DFT results

Within DFT-PBEsol, TaZrWSi6 in Fmm2 is found to have a ρ(300 K) of 22.2 micro-ohm cm.
Within DFT-PBEsol, niobium tantalum vanadium carbide (Nb2TaVC2) in #8 is found to have an electronic density of states near the Fermi level (within about 0.2 eV) of 0.376 states/eV per atom, a G_VRH of 109.1 GPa, a Young's modulus E in the Hill approximation of 283.8 GPa, a direction-averaged Drude plasma frequency of 2.984 eV, a ⟨ρλ⟩ (orientational average) of 24.09 10⁻¹⁶ Ω m² and a νH of 0.301.
YAuSTe in R-3m was studied in DFT-HSE06, where its wavenumber of the lowest-lying optical phonon at the Brillouin zone centre (negative if imaginary) equals -31.73 cm-1.
rubidium lithium bismuth antimonide (Rb4Li2BiSb) in #38 (-3% uniaxial strain along [001]) was studied in DFT-r2SCAN, where its average volume per atom equals 40.1 Å^3/atom.
Y3Cu in P4/mmm was studied in PET-OMat-S (machine-learned potential), where its ΔEf equals -0.09 eV atom⁻¹.
Within sX-LDA, tetradymite-type Sb2SeTe2 in #166 (+4.5% shear strain between [1-100] and [0001]) (remark: doubtful: the gap is so narrow that the bands may be crossed or inverted) is found to have a calculated min. direct gap of 0.043 eV. Measurements on unstrained Sb2SeTe2 (R-3m) find a band gap of 0.34 eV (296 K, optical transmission).
Within DFT-HSE06, Mg3SSe2 in Immm (-2% biaxial strain in the (001) plane) is found to have a calculated bandgap of 2.69 eV.
zirconium silver antimonide (ZrAg5Sb) in #123 was studied in r²SCAN+SOC, where its average volume per atom equals 20.7 Å^3/atom.
1T-PtTe2 (+1% uniaxial strain along [11-20]) was studied in DFT-HSE06, where its wavenumber of the lowest-lying optical phonon at the Brillouin zone centre (negative if imaginary) equals 112.5 cm-1.
radium titanium oxide (RaTiO3) in #221 was studied in PET-MAD-S 1.6 (machine-learned potential), where its longitudinal wave velocity of the polycrystalline aggregate equals 5.964 km s⁻¹, its transverse sound velocity vt of the polycrystalline aggregate equals 3.559 km s⁻¹ and its θD^el equals 494.5 K.
Lu3LiAl2 in P4/mmm was studied in PET-MAD-S 1.6 (machine-learned potential), where its ΔEf equals -0.27 eV atom⁻¹.
Within DFT-PBEsol, the Ca-Mg-Ag compound Ca3MgAg2 in #123 (remark: without LO-TO splitting) is found to have a maximum zone-center phonon frequency (no LO-TO splitting) of 198 cm-1.